Simulation summary

Calculations on Al3InP4 (P-43m) (+0.5% biaxial strain in the (001) plane) with GLLB-SC yield a calculated band gap of 2.89 eV.
With GGA-PBE, we obtain for monoclinic HfO2 (P21/c) (+2.4% biaxial strain in the (001) plane) (remark: doubtful) a hole mass (harmonic mean over directions) of 2.446 m_e.
Calculations on a two-dimensional (2D) nanosheet of SnSSe (on the lattice of TiSSe) with GGA-PBE yield a mean distance to the nearest neighbour of 2.575 Å, a height between the outermost atoms of 3.276 Å and a mean distance from the Sn site to its 6 nearest neighbours of 2.592 Å.
Calculations on KSrWNbO<sub>6</sub> (F-43m) with PET-OMat-S (machine-learned potential) yield a lowest optical phonon at the zone centre (negative if imaginary) of 24.00 cm⁻¹.
With GGA-PBE, we obtain for Si<sub>4</sub>GeC<sub>3</sub> (P-43m) (remark: doubtful) a density of states within about 0.2 eV of the Fermi level of 0.121 states/eV per atom.
With rVV10, we obtain for alpha-SnS (Pnma) a density of 4.822 g/cm³, a mean distance to the nearest neighbour of 2.681 Å, a lattice constant a of 11.53 Å, a lattice constant b of 4.067 Å, a lattice constant c of 4.429 Å and a mean distance from the S site to its 3 nearest neighbours of 2.701 Å. In experiments on it, the density is 5.08 g/cm³ (288 to 298 K) and a = 11.19, b = 3.98, c = 4.33 Å (295 K, synchrotron powder XRD, on the paper's own axes).
Calculations on Cs<sub>2</sub>Pb<sub>2</sub>Cl<sub>3</sub>Br<sub>3</sub> (P-4m2) (at 1 GPa) with r²SCAN yield a hole mass (harmonic mean over directions) of 0.172 m_e.
With GGA-PBEsol, we obtain for TlAl2CAs (P4mm) (+1% biaxial strain in the (001) plane) a strain normal to the (001) plane of -1.054 %.
With DFT-LDA, we obtain for TiPdNi<sub>2</sub>Si<sub>4</sub> (Pm) a volume of 13.0 Å³ per atom.
Calculations on K<sub>2</sub>Sn<sub>2</sub>AsSb (P3m1) with GW (G0W0 from PBE) (remark: doubtful: the step to a band edge, which was taken from another method's bands, may not hold here) yield a calculated band gap of 0.18 eV.
With SCAN, we obtain for CuPt-ordered Ga<sub>0.5</sub>Al<sub>0.5</sub>As (at 1 GPa) a calculated smallest direct gap of 1.063 eV.
Calculations on LiH2N (P42/ncm) with MACE-MPA-0+D3(BJ) (machine-learned potential) yield a volume of 7.4 Å³ per atom. Experiment gives LiH2N (I-4) a volume of 8.13 Å³/atom (diffraction).
Calculations on Cd<sub>3</sub>Zn<sub>3</sub>Se<sub>2</sub>Te<sub>4</sub> (P3m1) (+2% uniaxial strain along [1-100]) with GGA-PBE yield an energy relative to the unstrained cell of 1.698 meV/atom and a uniaxial stress, positive in tension of 0.938 GPa.
With GGA-PBE, we obtain for ordered Ga<sub>0.5</sub>Al<sub>0.5</sub>N (P3m1) (-1% biaxial strain in the (0001) plane) an energy relative to the unstrained cell of 3.144 meV/atom and a mean in-plane stress, positive in tension of -4.432 GPa.
With HSE06@PBE, we obtain for AlBiO<sub>4</sub> (I-4) a calculated smallest direct gap of 3.574 eV.
Calculations on SnTi<sub>2</sub>O<sub>6</sub> (C2) (+0.5% biaxial strain in the (001) plane) with GGA-PBEsol yield an energy relative to the unstrained cell of 0.072 meV/atom and a mean in-plane stress, positive in tension of 0.098 GPa.
Calculations on Cs<sub>2</sub>KInI<sub>6</sub> (Fm-3m) (+1.2% biaxial strain in the (001) plane) with HSE06@PBE yield a calculated smallest direct gap of 2.119 eV.
Calculations on InAl<sub>2</sub>PAs<sub>2</sub> (I-4m2) (at 0.5 GPa) with GLLB-SC (remark: doubtful) yield an electron effective mass of 0.16 electron masses.
Calculations on VSi<sub>5</sub>C<sub>6</sub> (P-4m2) with PET-OMAD-S (machine-learned potential) yield a shear modulus (Hill average) of 121.3 GPa, a Young's modulus (Hill average) of 305.2 GPa, an elastic constant C11 of 427.1 GPa, an elastic constant C12 of 52.86 GPa, an elastic constant C13 of 145.0 GPa and an elastic constant C33 of 348.6 GPa.
With r2SCAN+rVV10, we obtain for gallium(II) sulfide (GaS) (P6<sub>3</sub>mc) a formation energy of -0.83 eV per atom. Experimentally, GaS (hexagonal, P63/mmc) has a formation enthalpy of -209.2 kJ/mol (298 K).
With r²SCAN, we obtain for Cd2SnO4 (Fd-3m) a transverse speed of sound in a polycrystal of 2.437 km/s and an elastic Debye temperature of 339.6 K.
With GGA-PBEsol, we obtain for TaNbO<sub>5</sub> (Pmc2<sub>1</sub>) a formation energy of -2.71 eV per atom.
Calculations on CaMnNiO<sub>4</sub> (Pmmn) with PBE+U yield a largest spin moment on one atom of 3.110 μB.
Calculations on ordered In<sub>0.75</sub>Ga<sub>0.25</sub>N (P3m1) (-0.8% uniaxial strain along [0001]) with GGA-PBE yield a calculated band gap of 0.00 eV.
Calculations on wurtzite zinc sulphide (-0.5% biaxial strain in the (0001) plane) with GGA-PBE yield a strain normal to the (0001) plane of 0.291 %.
With revPBE+D3, we obtain for disilicon dinitride oxide (Si<sub>2</sub>N<sub>2</sub>O) (Cmc2<sub>1</sub>) (at 20 GPa) an electron effective mass of 0.88 electron masses.
With rev-vdW-DF2, we obtain for 2H-SiC (P63mc) (started as wurtzite) a calculated band gap of 2.36 eV. Experiment gives it a band gap of 3.3 eV (2H, 298 K, indirect, approximate).
With optB88-vdW, we obtain for hexagonal nickel monosulfide a formation energy of -0.43 eV per atom. When it is measured, the formation enthalpy is -92.8 kJ/mol (NiAs type, 298 K).
Calculations on TiTaCr2C2 (P4mm) with GGA-PBE (remark: doubtful: it includes the strain energy of another functional's geometry) yield a formation energy of -0.54 eV per atom.
With HSE03, we obtain for SnHfO<sub>4</sub> (F-43m) a calculated band gap of 5.21 eV.
Calculations on Ba2TiSnO6 (P4/mmm) with HSE yield a calculated smallest direct gap of 3.509 eV.
With RPBE+D3, we obtain for AlP (R-3m) a volume of 21.2 Å³ per atom.